Simulation summary

germanium difluoride (space group P212121, #19) (+0.5% (100) biaxial strain) was studied in GLLB-SC, where its theoretical Eg (direct) equals 6.738 eV.

InSc7N8 (space group P2/m, #10) (uniaxially strained by -3.6% along [001], zero transverse strain) was studied in GGA-PBE, where its theoretical Eg (direct) equals 0.230 eV.

HfZr2TiO8 (space group R3m) was studied in r²SCAN, where its theoretical Eg (direct) equals 2.511 eV.

Mo2SSe2Te (space group P3m1, #156) (-1.6% (0001) biaxial strain) was studied in LDA, where its theoretical Eg (direct) equals 1.044 eV.

Within LDA, HfZr2GeO8 (space group Amm2) (at 1.5 GPa) is found to have a theoretical Eg (direct) of 2.623 eV.

Within GW (G₀W₀@PBEsol), PtTiSi (space group F-43m, #216) (-0.5% axial strain in the [001] direction) is found to have a theoretical Eg (direct) of 2.284 eV.

TiSiN2O (space group P21) was studied in r²SCAN0, where its theoretical Eg (direct) equals 4.784 eV.

β-GaS (space group P63/mmc) was studied in PBE+D3(BJ), where its theoretical Eg (direct) equals 1.590 eV. Measurements on it find a smallest direct gap of 3.05 eV (hexagonal).

Within HSE06@PBE, MgZn2Se3 (space group P3m1) is found to have a theoretical Eg (direct) of 2.543 eV.

GeSi2 (space group P3m1, #156) was studied in HSE, where its theoretical Eg (direct) equals 1.169 eV.

Within GGA-PBE, rutile titanium dioxide (space group P42/mnm, #136) (-1.6% axial strain in the [001] direction) is found to have a theoretical Eg (direct) of 1.867 eV. In the lab, unstrained TiO2 (rutile, P42/mnm) shows a smallest direct gap of 3.2 eV.

AlGa2As3 (space group Imm2, #44) (-2% (001) biaxial strain) was studied in GGA-PBEsol, where its theoretical Eg (direct) equals 0.970 eV.

AlInO3 (space group R-3c, #167) was studied in r²SCAN+D3(BJ), where its theoretical Eg (direct) equals 2.851 eV.

rocksalt zinc oxide (space group Fm-3m, #225) was studied in GW (G₀W₀@PBE), where its theoretical Eg (direct) equals 3.400 eV. Experiment gives ZnO (P63mc) a band gap of 3.4 eV.

AlInP2 (space group P-4m2, #115) (+1% axial strain in the [001] direction) was studied in GGA-PBE, where its theoretical Eg (direct) equals 1.710 eV. When In0.5Al0.5P (zincblende random alloy, F-43m) is measured, the smallest direct gap is 2.6 eV (film, low-temperature optical absorption).

corundum-type chromia (biaxially strained by +1% in the (11-20) plane, cell otherwise fixed) was studied in GGA-PBEsol, where its theoretical Eg (direct) equals 1.447 eV. When Cr2O3 (corundum, R-3c) is measured, the smallest direct gap is 3.2 eV (film, 300 K, UV-Vis-IR absorption).

Within TASK, MnNaAs (space group P4/nmm, #129) is found to have a theoretical Eg (direct) of 1.810 eV.

Within GW (G₀W₀@PBE), KNaO (space group F-43m, #216) is found to have a theoretical Eg (direct) of 3.288 eV.

Ga2Sc3N5 (space group C2/m, #12) was studied in GGA-PBEsol, where its theoretical Eg (direct) equals 1.427 eV.

Within HSE, SnSi7 (space group Pmm2) is found to have a theoretical Eg (direct) of 0.955 eV.

cubic LaAlO3 (space group Pm-3m) (+0.5% biaxial strain in the (001) plane) was studied in GGA-PBEsol, where its theoretical Eg (direct) equals 3.454 eV. Measurements on unstrained LaAlO3 (perovskite, R-3c) find a band gap of 5.6 eV.

Within HSE, ZnNiLa2O6 (space group R-3, #148) is found to have a theoretical Eg (direct) of 2.514 eV.

Within PBE+D3(BJ), In2Zn3S6 (space group P3m1, #156) (biaxially strained by +3.6% in the (0001) plane, cell otherwise fixed) (remark: doubtful: the gap is so narrow that the bands may be crossed or inverted) is found to have a theoretical Eg (direct) of 0.042 eV. When unstrained In2Zn3S6 (P3m1) is measured, the band gap is 2.8 eV (optical absorption).

Within GGA-PBE, CsO3Cl (space group R3m) (+0.75% biaxial strain in the (11-20) plane) is found to have a theoretical Eg (direct) of 5.391 eV.

Within GGA-PBE, SnO2 (space group Fd-3m) is found to have a theoretical Eg (direct) of 1.656 eV. As measured, SnO2 (tetragonal, P42/mnm) has a band gap of 3.54 eV (300 K).

Within RPBE, rubidium chloride (space group Pm-3m, #221) (+2.4% (110) biaxial strain) is found to have a theoretical Eg (direct) of 4.560 eV. Measurements on unstrained RbCl (NaCl type, Fm-3m) find a band gap of 8.2 eV.

Within HSE06+D3(BJ), B3Sb2As (space group Imm2, #44) (biaxially strained by +1.5% in the (001) plane, cell otherwise fixed) is found to have a theoretical Eg (direct) of 1.926 eV.

Within optB88-vdW, Li2ZnSnSe4 (space group I-4) (+2% biaxial strain in the (001) plane) is found to have a theoretical Eg (direct) of 1.282 eV. In the lab, unstrained Li2ZnSnSe4 (monoclinic, Pc) shows a band gap of 1.87 eV.

Al2GaInO6 (space group Cm, #8) (-1% axial strain in the [100] direction) was studied in HSE06@PBE, where its theoretical Eg (direct) equals 4.631 eV.

AlB3N4 (space group Imm2, #44) (under an applied pressure of 3 GPa) was studied in PBE0@PBE, where its theoretical Eg (direct) equals 5.324 eV.

Pb2MgTeO6 (space group Fm-3m, #225) (+1.5% (001) biaxial strain) was studied in mBJ+SOC, where its theoretical Eg (direct) equals 3.659 eV.

Within PBE0@PBE, cotunnite (PbCl2) (space group Pnma) (+4.5% biaxial strain in the (001) plane, other dimensions held) is found to have a theoretical Eg (direct) of 5.608 eV. Measurements on unstrained PbCl2 (orthorhombic, Pnma) find a band gap of 4.88 eV (298 K).